Simulation summary

[rev-vdW-DF2] ordered HfSe1.8Te0.2 (P3m1), -1% equibiaxial strain in (0001): density of states N(E) averaged over approximately E_F ± 0.4 eV = 0.167 states/eV per atom, strain energy E_s = 1.986 meV per atom, average in-plane stress (tensile positive) = -1.267 GPa
[DFT-r2SCAN] AlAgPtMo (F-43m): density of states N(E) averaged over approximately E_F ± 0.2 eV = 0.692 states/eV per atom, mean Fermi velocity ⟨v_F⟩ = 2.882 10⁵ m/s, near-E_F spin polarization = 66.84 %, largest atomic spin magnetic moment = 1.293 μB
[MS0] Sn4SSe3 (C2/m), -1.6% uniaxial strain along [001]: strain energy E_s = 1.441 meV per atom, longitudinal stress in uniaxial tension (+) or compression (−) = -1.088 GPa
[TASK] TiSnPtS6 (R3), -1% biaxial strain in the (0001) plane (remark: doubtful): conduction-band effective mass = 1.39 m_0
[DFT-HSE06] Ni2RhRu7 (P3m1) (remark: doubtful: it includes the strain energy of another functional's geometry): ΔE_f = 0.13 eV atom⁻¹
[PBEsol+DMFT] CrSrO2 (P4/mmm), (100)-plane biaxial strain: +2%, cell clamped out of plane: maximum long-time d-shell magnetic moment in the paramagnetic phase = 3.834 μB, maximum instantaneous local moment of a d shell = 3.905 μB
[MACE-MPA-0 (machine-learned potential)] CrZr4CN4 (Imm2): ΔE_f = -1.32 eV atom⁻¹
[rev-vdW-DF2] BiAu (Pmma): density of states N(E) averaged over approximately E_F ± 0.2 eV = 0.487 states/eV per atom
[mBJ] MgCa3O12 (C2): conduction-band effective mass = 2.33 m_0
[PBEsol+DMFT] Ni5Ir (P-62m), -0.75% equibiaxial strain in (0001): maximum long-time d-shell magnetic moment in the paramagnetic phase = 0.280 μB, maximum instantaneous local moment of a d shell = 1.061 μB, quasiparticle mass enhancement = 1.736
[rSCAN] Sn4PtNiFe2V4 (I-4) (remark: doubtful: it includes the strain energy of another functional's geometry): ΔE_f = -0.10 eV atom⁻¹
[MEAM (force field)] FeCo7 (Fmmm): volume = 11.2 Å^3/atom
[DFT (LDA)] VSiP (P4/nmm): ΔE_f = -0.62 eV atom⁻¹
[OFR2] AlCo2Si (Fm-3m), AFM, alternating (110) planes: density of states N(E) averaged over approximately E_F ± 0.4 eV = 0.729 states/eV per atom, largest atomic spin magnetic moment = 0.142 μB, energy relative to the ferromagnetically initialized state = 81.57 meV per Co atom
[optPBE-vdW] BiZrSc (I4/mmm): ΔE_f = -0.48 eV atom⁻¹
[HSE03] Al2W2O7 (C2/m), at 2.5 GPa (remark: doubtful: the cell's symmetry or starting geometry may have kept it from a lower structure): calculated bandgap energy = 0.00 eV
[DFT-PBEsol] Rh3Fe2Ge (P-3m1): density of states N(E) averaged over approximately E_F ± 0.4 eV = 0.951 states/eV per atom, near-E_F spin polarization = -61.76 %, largest atomic spin magnetic moment = 2.975 μB
[DFT-HSE06] ZnNi2RuSc4 (R-3m): volume = 16.6 Å^3/atom
[OFR2] Pd3NbTa (P4mm) (remark: doubtful: it includes the strain energy of another functional's geometry): ΔE_f = -0.37 eV atom⁻¹
[r2SCAN50] ZnCd2SSe2 (Cmc2_1), uniaxial [100] strain of +2.4%, laterally clamped: calculated smallest valence-to-conduction band gap at the same k-point = 4.432 eV
[DFT-r2SCAN] C40 TiSi2 (P6_222), -2% equibiaxial strain in (10-10): unit-cell edge length c = 6.431 Å, ρ_calc = 4.263 g/cm3, mean NN distance = 2.521 Å, shortest Si–X distance (X in the first shell) = 2.511 Å, longest Si–neighbour distance in the first coordination sphere = 2.785 Å, strain perpendicular to the (10-10) plane = 0.620 %; vs experimental value: TiSi2 (P6422): a = 4.71, c = 6.53 Å (film, convergent-beam electron diffraction with pattern matching); unstrained TiSi2 (C54, Fddd): density 4.02 g/cm³
[AM05] InRhFeHf (F-43m): density of states N(E) averaged over approximately E_F ± 0.2 eV = 0.239 states/eV per atom, mean Fermi velocity ⟨v_F⟩ = 2.774 10⁵ m/s
[DFT-HSE06] Cs2GaH4F (P4/mmm): calculated bandgap energy = 1.90 eV
[r2SCAN+D3(BJ)] In3Te4 (R-3m), [1-100] axis strained uniaxially by +1.6%: density of states N(E) averaged over approximately E_F ± 0.2 eV = 0.195 states/eV per atom, strain energy E_s = 1.477 meV per atom, longitudinal stress in uniaxial tension (+) or compression (−) = 0.945 GPa